Calculations on HgMn3Te4 (#160) with DFT (PBEsol) (remark: not the ground state) yield a magnetic moment of 1.8 μB/atom.
With hybrid DFT (HSE06), we obtain for RuSrO4F (#12) (using the CaRuO4F cell parameters) a magnetic moment of 0.1 μB/atom.
Calculations on Ni4PdFe (#216) with PBEsol+SOC (remark: doubtful) yield a magnetic moment of 0.9 μB/atom.
Calculations on InWV2 (#123) (using the Ti2WIn cell parameters) with DFT (PBEsol) yield a magnetic moment of 0.1 μB/atom.
With PBEsol+SOC, we obtain for GaIr3YGd (#160) a magnetic moment of 1.2 μB/atom.
With HISS, we obtain for Fe2CoPtNi2 (P4mm) (-0.8% biaxial strain in the (110) plane) (remark: doubtful: it relaxed to a cell whose proportions differ from the given one's by over 8%) a magnetic moment of 1.8 μB/atom.
Calculations on RhCoCs2S4 (#44) with BEEF-vdW yield a magnetic moment of 0.2 μB/atom.
Calculations on Mo2NbTiO6 (#146) with hybrid DFT (HSE06) yield a magnetic moment of 0.3 μB/atom.
Experimentally, CoFe2Ge (F-43m) has a saturation moment per atom of 1.25 μB (polycrystal, 5 K, SQUID magnetometry at 5 T). With DFT (r2SCAN), we obtain for CoFe2Ge (#123) a magnetic moment of 1.8 μB/atom.
Calculations on Pt4Ni6LiAu (I4/mmm) with PBEsol+SOC yield a magnetic moment of 0.3 μB/atom.
Calculations on Cu2Co (#164) with DFT (r2SCAN) yield a magnetic moment of 0.6 μB/atom.
With DFT (LDA), we obtain for NbCoNiSi2 (I-4m2) a magnetic moment of 0.0 μB/atom.
Calculations on Ni5Li (P4/mmm) with PBEsol+SOC yield a magnetic moment of 0.5 μB/atom.
Calculations on AgTi (#51) ((010)-plane biaxial strain: -1.2%) with LAK yield a magnetic moment of 0.6 μB/atom.
Calculations on MnPbF6 (#166) with hybrid DFT (HSE06) yield a magnetic moment of 0.4 μB/atom.
With DFT (r2SCAN), we obtain for CoMn8 (I4/mmm) (on the lattice of CoNi8) (remark: doubtful) a magnetic moment of 0.2 μB/atom.